{"compound": "Hf2ZrTiO8", "space_group": "P-42m", "method": "PET-OMat-S (machine-learned potential)", "remark": "without LO-TO splitting", "ω_max(Γ) [cm-1]": 724}
{"compound": "Sc3InAl2N6", "space_group": "Cm", "method": "GGA-PBEsol", "remark": "doubtful", "static εr": 38}
{"compound": "Ga3AlN4", "space_group": "P3m1", "system": "+2% biaxial strain in the (0001) plane", "method": "GFN1-xTB (tight binding)", "energy relative to the unstrained structure [meV/atom]": 6.517, "mean in-plane stress (negative in compression) [GPa]": 3.904}
{"compound": "MgZnO2", "space_group": "R-3m", "system": "uniaxially strained by -2.25% along [0001]", "method": "HSE06@PBE", "calculated smallest valence-to-conduction band gap at the same k-point [eV]": 4.930, "observed": "MgZnO2 (alloy, P63mc): band gap 4.5 eV (film)"}
{"compound": "InAlNSb", "space_group": "R3m", "method": "DFT-LDA", "K0 [GPa]": 76}
{"compound": "alpha-MnS", "method": "PBE+U", "remark": "not the ground state", "net magnetic moment μ [Bohr magnetons per atom]": 2.5}
{"compound": "Sn3GeO8", "space_group": "Pmmm", "method": "GGA-PBEsol", "ΔEf [eV per atom]": -1.7}
{"compound": "MnSiN2", "space_group": "Pna21", "system": "+1.5% shear strain between [100] and [001]", "method": "GGA-PBE", "average distance from each atom to its closest neighbor [angstrom]": 1.835, "shortest Mn nearest-neighbour distance [angstrom]": 2.077, "longest Mn bond length in the first coordination shell [angstrom]": 2.115}
{"compound": "InGaAlSb3", "space_group": "P3m1", "method": "PET-MAD-S 1.6 (machine-learned potential)", "Hill shear modulus [GPa]": 24.23, "Hill-averaged Young's modulus [GPa]": 61.89, "elastic constant C11 [GPa]": 82.08, "elastic constant C12 [GPa]": 29.73, "elastic constant C13 [GPa]": 25.35, "elastic constant C33 [GPa]": 91.73}
{"compound": "Ca2ScMnBi4", "space_group": "P-4m2", "method": "GGA-PBEsol", "ΔEf [eV per atom]": -0.5}
{"compound": "Ga4Sb3P", "space_group": "P-43m", "method": "GGA-PBE", "remark": "doubtful", "electronic density of states near the Fermi level (within about 0.2 eV) [states/eV per atom]": 0.021}
{"compound": "NbMo3S8", "space_group": "P-6m2", "system": "(0001) biaxial strain, ε = -1.5%", "method": "DFT-LDA", "electronic density of states near the Fermi level (within about 0.4 eV) [states/eV per atom]": 0.189}
{"compound": "Sn2PtSe6", "space_group": "P-3m1", "method": "PW91", "remark": "doubtful: it includes the strain energy of another functional's geometry", "ΔEf [eV per atom]": -0.3}
{"compound": "TiGe3O8", "space_group": "Pmmm", "method": "SevenNet-0 (machine-learned potential)", "volume per atom [A^3/atom]": 10}
{"compound": "CdH2O2", "system": "freestanding sheet", "method": "DFT-LDA", "calculated Eg [eV]": 2.4}
{"compound": "TaMo4", "space_group": "Fmmm", "method": "GGA-PBE", "electronic density of states near the Fermi level (within about 0.2 eV) [states/eV per atom]": 0.531}